Simulation summary

1. In$_{2}$Au$_{3}$ [Fddd, no. 70]: r²SCAN energy of formation -0.15 eV per atom
2. MgCd3S2Se2 [Fmm2]: PET-OMAD-S (machine-learned potential) volume 25.8 Å³ per atom
3. AlMn [Pm$\bar{3}$m, no. 221], biaxially strained by +2.4% in the (001) plane: MN12-SX density of states within about 0.2 eV of the Fermi level 0.322 states/eV per atom, spin polarisation near the Fermi level -34.14 %, largest spin moment on one atom 3.428 μB [experimental value: unstrained AlMn (τ, P4/mmm): ordered moment 1.94 μB (for Mn)]
4. YbBO$_{3}$ [R$\bar{3}$c, no. 167]: SevenNet-l3i5 (machine-learned potential) volume 12.6 Å³ per atom [experimental value: YbBO3 (P63/mcm): volume 10.53 Å³/atom (diffraction)]
5. MoCr3Al2C2 [P3m1]: r²SCAN volume 11.5 Å³ per atom
6. Al$_{3}$N$_{2}$Sb [Immm, no. 71]: GGA-PBEsol (remark: without LO-TO splitting) top optical phonon 653 cm⁻¹
7. HfO$_{2}$, free-standing 2D crystal: DFT-LDA calculated band gap 4.95 eV
8. Ga$_{6}$AlInAs$_{7}$Sb [Cm]: GGA-PBEsol (remark: doubtful: the gap is so narrow that the bands may be inverted) hole mass (harmonic mean over directions) 0.064 m_e
9. Cr$_{5}$CsSe$_{8}$ [C2/m, no. 12], pressure: 0.5 GPa: GGA-PBEsol largest spin moment on one atom 2.948 μB
10. GaInS$_{3}$ [P6$_{1}$, no. 169], biaxially strained by -1% in the (0001) plane: GGA-PBEsol (remark: doubtful: two programs disagree under PBEsol) hole mass (harmonic mean over directions) 5.549 m_e
11. C$_{8}$H$_{4}$N$_{2}$Se$_{2}$ [P2$_{1}$/c, no. 14], pressure: 1 GPa: HSE06+D3 longest distance from N to its first shell of neighbours 1.382 Å, change in volume -7.472 %
12. BiAlF6 [R-3]: GGA-PBEsol onset of strong absorption (10 per μm) 5.719 eV, reflectance at 589 nm 6.039 %, refractive index at 589 nm 1.652, extinction coefficient at 589 nm 0.000, refractive index at 193 nm 2.453
13. Al$_{2}$Rh [Fm$\bar{3}$m, no. 225]: GGA-PBEsol energy of formation -0.65 eV per atom
14. RhIrFe$_{6}$Ti$_{8}$ [I4/mmm, no. 139]: r²SCAN+rVV10 (remark: doubtful) net moment 0.12 μB per atom
15. UPSe [P4/nmm, no. 129], ε = +2.4% along [001], all other strain components zero: rMS-RPBEl density of states within about 0.2 eV of the Fermi level 1.811 states/eV per atom, spin polarisation near the Fermi level 84.73 %, largest spin moment on one atom 2.140 μB [experimental value: unstrained UPSe (ZrSiS type, P4/nmm): ordered moment 1.4 μB (for U)]
16. Pb$_{3}$MgS$_{3}$Se [R3m, no. 160], biaxially strained by +4.5% in the (0001) plane: HSE calculated band gap 1.07 eV